In the lab, unstrained Fe0.25Co0.25Ni0.25Pt0.25 (alloy, Fm-3m) shows a saturation moment per atom of 1.456 μB (50 K, isothermal magnetization curve). According to PBE, FeCoPtNi in Pmmm, No. 47 (under uniaxial strain of -1% in the [010] direction) has a magnetic moment per atom of 1.38 μ_B/atom. At the PBE+U level, K3CuMnO4 in Cmcm, No. 63 shows a magnetic moment per atom of 0.44 μ_B/atom. At the vdW-DF level, nickelous oxide in R-3m, No. 166 (sheared by +3.6% between the [1-100] and [0001] axes) shows a magnetic moment per atom of 0.00 μ_B/atom. According to PBE+U, Mn4Al6WO16 in I-4, No. 82 has a magnetic moment per atom of 0.00 μ_B/atom. In the lab, unstrained CrBr3 (R-3) shows a saturation moment per atom of 0.75 μB (extrapolated to 0 K). At the WC level, rhombohedral chromic bromide (-1.5% strain along [1-100], no Poisson relaxation) shows a magnetic moment per atom of 0.75 μ_B/atom. According to r2SCAN, EuBaHfTiO6 in F-43m, No. 216 (-2% biaxial strain parallel to (001)) has a magnetic moment per atom of 0.70 μ_B/atom. At the PBE+D3(BJ) level, SnReS2Te2 in P-6m2 shows a magnetic moment per atom of 0.06 μ_B/atom. At the r2SCAN level, CdCr4O9 in P4/n, No. 85 shows a magnetic moment per atom of 0.57 μ_B/atom. According to r2SCAN, zircon-type yttrium vanadate has a magnetic moment per atom of 0.00 μ_B/atom. At the r2SCAN level, CsNa2FeO3 in Pmmn, No. 59 shows a magnetic moment per atom of 0.00 μ_B/atom. At the RPBE level, Ba2CuWO6 in I4/mmm, No. 139 shows a magnetic moment per atom of 0.00 μ_B/atom. According to PBEsol, MnFeNi2 in Imm2, No. 44 (+1% biaxial strain parallel to (100)) has a magnetic moment per atom of 0.00 μ_B/atom. According to PBE, MoCo in P4/mmm has a magnetic moment per atom of 0.65 μ_B/atom. At the PBEsol level, La2CuVO6 in P4/mmm, No. 123 shows a magnetic moment per atom of 0.08 μ_B/atom. At the PBE+U level, NiZrF6 in Fm-3m, No. 225 shows a magnetic moment per atom of 0.25 μ_B/atom. At the rev-vdW-DF2 level, Cr2OSI2 in Pmm2, No. 25 (pressurized to 3 GPa) shows a magnetic moment per atom of 1.00 μ_B/atom. According to r2SCAN, KBa3V4O12 in Pmmm has a magnetic moment per atom of 0.15 μ_B/atom. According to PBE, CrSb in P63/mmc (started as wurtzite) has a magnetic moment per atom of 1.53 μ_B/atom. At the rev-vdW-DF2 level, VWS2Se2 in P3m1, No. 156 shows a magnetic moment per atom of 0.13 μ_B/atom. According to revPBE, Fe3Co2Ni7 in P-4m2, No. 115 has a magnetic moment per atom of 1.33 μ_B/atom. According to PBEsol, TiVO4 in P-42_1m, No. 113 (-3% biaxial strain parallel to (100)) has a magnetic moment per atom of 0.17 μ_B/atom. As measured, YNi3 (R-3m) has a saturation moment per atom of 0.04 μB. According to AM05, YNi3 in Pm-3m, No. 221 has a magnetic moment per atom of 0.13 μ_B/atom. When BaRuO3 (Pm-3m) is measured, the saturation moment per atom is 0.16 μB (3C cubic perovskite). According to PW91, cubic perovskite BaRuO3 in Pm-3m has a magnetic moment per atom of 0.35 μ_B/atom. According to HSE06, an ultrathin sheet of AlVTe4 (in-plane εxx = εyy = +1.6%) has a magnetic moment per atom of 0.15 μ_B/atom.